Calculated properties

LDA+SOC gives Ni3Sb (space group P63/mmc) (at 5 GPa) a density of states within about 0.2 eV of the Fermi energy of 0.745 states/eV per atom.
AM05 predicts that ordered In0.5Al0.25Ga0.25Se (space group No. 1) has a theoretical E_g of 0.30 eV.
r2SCAN predicts that Ta2In3 (space group No. 83) has a mean atomic volume of 19.9 A^3/atom.
rVV10 gives C22H10Cl4N2 (space group No. 2) (external pressure of 1 GPa) an electron effective mass of 1.66 mₑ.
sX-LDA predicts that SrFeBi2O6 (space group No. 146) (↑↑↓ spin order) has a theoretical E_g of 0.75 eV.
PBEsol predicts that ScTa5 (space group P-62m) (at 1 GPa) has a mean atomic volume of 18.5 A^3/atom.
r2SCAN predicts that In2ZrBr2I4 (space group No. 12) (remark: doubtful) has a hole conductivity effective mass (directional harmonic mean) of 0.762 mₑ.
PBEsol predicts that HgVF6 (space group No. 148) has a ΔH_f of -2.29 eV atom⁻¹.
PBEsol predicts that Nb3TiC2N2 (space group No. 156) has a mean atomic volume of 10.5 A^3/atom.
PBEsol predicts that YbFeIn2 (space group No. 63) has a mean atomic volume of 20.7 A^3/atom.
r2SCAN gives TaTi3Al8 (space group No. 8) a mean atomic volume of 15.7 A^3/atom.
B3PW91 predicts that Ag2HgSnS2Se2 (space group Cm) (remark: doubtful: it includes the strain energy of another functional's geometry) has an energy relative to the ordered Fmm2 structure of -0.791 meV atom⁻¹.
LDA gives CdHg3Se3Te (space group Amm2) (remark: doubtful: it includes the strain energy of another functional's geometry) a ΔH_f of -0.25 eV atom⁻¹.
PBEsol gives V8Au (space group No. 139) (under uniaxial strain of -1% in the [001] direction) a theoretical E_g of 0.00 eV.
PBEsol gives hexagonal Mg2Ni (space group P6222) a mean atomic volume of 16.6 A^3/atom. Measurements on it find a volume of 17.25 Å³/atom (diffraction).
PBEsol predicts that Al2CS (space group No. 122) has a static dielectric constant κ of 10.7.
r2SCAN predicts that Sr2AgAuBi2 (space group No. 115) (+2% strain along [100], no Poisson relaxation) has a density of states within about 0.2 eV of the Fermi energy of 0.058 states/eV per atom, an E(ε) − E(0) of 2.438 meV atom⁻¹ and a σ (uniaxial, tension positive) of 1.237 GPa.
HSE06 predicts that LiAgHgSiTe4 (space group No. 7) has a theoretical E_g of 1.32 eV.
HSEsol gives ordered Sr0.25Ca0.75Po (space group No. 221) (+0.5% (110) biaxial strain) a theoretical E_g of 2.08 eV.
PET-OMat-S (machine-learned potential) predicts that Fe2CoMn3 (space group No. 10) (remark: not the ground state) has a Hill-averaged shear modulus G_H of 99.07 GPa, a VRH-averaged elastic modulus E of 231.4 GPa, a Poisson's ratio (Voigt–Reuss–Hill average) of 0.168, a polycrystalline longitudinal elastic wave velocity v_l of 5.401 km s⁻¹, an aggregate shear-wave velocity V_S of 3.412 km s⁻¹ and a Debye characteristic temperature from elastic data of 504.0 K.
RPA@r2SCAN gives NiPtCuAl3 (space group No. 25) a ΔH_f of -0.27 eV atom⁻¹.
PBEsol predicts that Ca2NCl (space group R-3m) has a lowest optical-branch frequency at the BZ center (negative for an imaginary mode) of 129.7 cm-1, an average high-frequency dielectric constant of 4.743, a long-wavelength refractive index n_∞ averaged over polarisation directions of 2.178 and a birefringence Δn (n_e − n_o) of -0.082.
HSE06 gives Li4HF3 (space group No. 221) a mean atomic volume of 8.1 A^3/atom.
SevenNet-l3i5 (machine-learned potential) predicts that Ag2CuSnSe4 (space group I-4) (remark: without LO-TO splitting) has a highest optical phonon frequency at Γ of 206 cm-1.
r2SCAN+rVV10 gives Y2Cd3Si2 (space group No. 12) a ΔH_f of -0.49 eV atom⁻¹.
HSE06+D3(BJ) gives Bi3S4 (space group R-3m) (-1.6% biaxial strain in the (0001) plane) (remark: doubtful) an E(ε) − E(0) of 4.190 meV atom⁻¹.
PBEsol gives TaCr3Al2C2 (space group P3m1) a ΔH_f of -0.27 eV atom⁻¹.
r2SCAN predicts that Hf8Ru3Pt (space group P4/mmm) has a density of states within about 0.4 eV of the Fermi energy of 0.838 states/eV per atom, a Hill-averaged shear modulus G_H of 75.30 GPa, a VRH-averaged elastic modulus E of 194.8 GPa, a C11 of 285.2 GPa, a C12 of 88.93 GPa and a C13 of 114.0 GPa.
HSE06 gives Cd3STe2 (space group Imm2) a theoretical E_g of 1.41 eV.
HSE06 predicts that ordered Cs0.5Na0.5MgSb0.75As0.25 (space group No. 107) has a theoretical minimum direct band gap of 1.311 eV, a hole conductivity effective mass (directional harmonic mean) of 0.504 mₑ, a Hill-averaged shear modulus G_H of 9.06 GPa, a VRH-averaged elastic modulus E of 23.22 GPa, a C11 of 43.15 GPa and a C12 of 12.91 GPa.
r2SCAN predicts that ordered Zn0.5Hg0.5S0.5Se0.5 (space group No. 156) (-3% (10-10) biaxial strain) has a mean atomic volume of 23.6 A^3/atom.
PET-OMat-S (machine-learned potential) predicts that CuFeS2 (space group P-4m2) has a mean atomic volume of 17.7 A^3/atom. In the lab, it shows a volume of 18.03 Å³/atom (diffraction).